defect chalcopyrite Al2CdSe4 (I-4, No. 82) was studied in HSE06@PBE, where its calculated Eg^dir equals 2.965 eV. When it is measured, the band gap is 2.95 eV (single crystal, 295 K, transmittance and reflectance).
BeHgZn3Se5 (C2) (C2 order with 50% unlike pairs) was studied in PET-OMat-S (machine-learned potential), where its transverse sound velocity vt of the polycrystalline aggregate equals 2.150 km s⁻¹ and its elastic-constant Debye temperature TD equals 249.4 K.
Within PBEsol, AlIn5As2P4 (P1, No. 1) (-0.5% equibiaxial strain in (010)) is found to have a V/N of 25 Å^3/atom.
Within PBEsol, Ni2CuCo7 (P3m1, No. 156) is found to have an average DOS within approximately ±0.2 eV of the Fermi level of 0.867 states/eV per atom, an electron spin polarization in an energy window around EF of -63.41 % and a maximum local spin moment of 1.658 μB.
Pt2Pu2Ge (P4/mbm, No. 127) was studied in PET-OMat-S (machine-learned potential) (remark: not the ground state), where its VRH shear modulus G equals 27.49 GPa, its VRH Young's modulus equals 75.69 GPa, its second-order elastic constant C11 equals 122.4 GPa, its second-order elastic constant C12 equals 81.48 GPa, its second-order elastic constant C13 equals 93.92 GPa and its second-order elastic constant C33 equals 146.4 GPa.
In3AlO (Pm-3m) was studied in r2SCAN, where its calculated band gap Eg equals 0.0 eV.
Fe2Sc2Ge3 (Cmcm, No. 63) was studied in HSE06, where its calculated band gap Eg equals 0.0 eV.
Cu5Mo (P-62m, No. 189) was studied in SevenNet-l3i5 (machine-learned potential), where its second-order elastic constant C44 equals 35.50 GPa, its VRH Poisson's ratio equals 0.386, its vL (polycrystal) equals 4.961 km s⁻¹, its transverse sound velocity vt of the polycrystalline aggregate equals 2.138 km s⁻¹ and its elastic-constant Debye temperature TD equals 309.3 K.
Within GAM, CuAg2FrTe2 (C2/m, No. 12) (remark: doubtful: it relaxed to a cell whose proportions differ from the given one's by over 8%) is found to have a V/N of 42 Å^3/atom.
C24H12 (P21/c) (at 6 GPa) was studied in M06-2X, where its calculated Eg^dir equals 5.016 eV. Experimentally, C24H12 (P21/c) has an optical gap of 2.8 eV (film, 100 nm, electron energy-loss spectroscopy).
Within PBEsol, InAgEr (P-62m, No. 189) (remark: doubtful: the differences between the cells may be largely numerical noise or rounding) is found to have a lattice parameter a of 7.295 Å and a cell length c of 4.511 Å.
Within EAM (force field), Ni2Pt2Co3Pd3 (P4mm, No. 99) is found to have a bulk modulus B0 of 195 GPa.
Within PBEsol, Ni7Co5 (Cmmm, No. 65) is found to have a V/N of 10 Å^3/atom.
In2Pd2AgNi (P3m1, No. 156) (in the NiAgCu2In2 lattice) was studied in r2SCAN, where its average nearest-neighbor distance equals 2.648 Å and its mean Pd-site bond distance (CN = 14) equals 2.894 Å.
SnCa2Se4 (Cmmm, No. 65) was studied in G0W0+BSE, where its median of the energy distribution of optical transitions equals 5.743 eV.
Hf2PdNi3Al2 (P3m1) (-0.5% uniaxial strain along [11-20]) was studied in vdW-DF2, where its average DOS within approximately ±0.2 eV of the Fermi level equals 0.614 states/eV per atom.
Ti4FeAu3 (P4/mmm) was studied in MACE-MPA-0 (machine-learned potential), where its V/N equals 16 Å^3/atom.
W3MoTe8 (Imm2, No. 44) was studied in LAK (remark: doubtful), where its mh* (harmonic average over directions) equals 0.491 mₑ.
Within r2SCAN, Bi2In8AsP3 (Pm, No. 6) is found to have a heat of formation of -0.1 eV per atom.
Within HISS, AuCu3-type Al3Pu (remark: not the ground state) is found to have a calculated band gap Eg of 0.0 eV.
Cs3SO4F (P-43m, No. 215) was studied in HSE06, where its lattice parameter a equals 5.965 Å, its crystallographic density Dx equals 4.021 g/cm³ and its average nearest-neighbor distance equals 2.145 Å.
NiTiSi2 (Cmcm, No. 63) was studied in r2SCAN, where its crystallographic density Dx equals 4.990 g/cm³, its average nearest-neighbor distance equals 2.309 Å, its lattice parameter a equals 3.477 Å, its length of lattice vector b equals 16.88 Å, its cell length c equals 3.691 Å and its mean Ti-site bond distance (CN = 14) equals 2.921 Å.
Within PET-OMat-S (machine-learned potential), Ni2CrTaO6 (R3) is found to have a VRH shear modulus G of 94.59 GPa, a VRH Young's modulus of 242.7 GPa, a second-order elastic constant C11 of 309.5 GPa, a second-order elastic constant C12 of 128.8 GPa, a second-order elastic constant C13 of 129.9 GPa and a second-order elastic constant C33 of 283.9 GPa.
In5ReLa (P4/mmm, No. 123) was studied in r2SCAN+SOC, where its calculated band gap Eg equals 0.0 eV.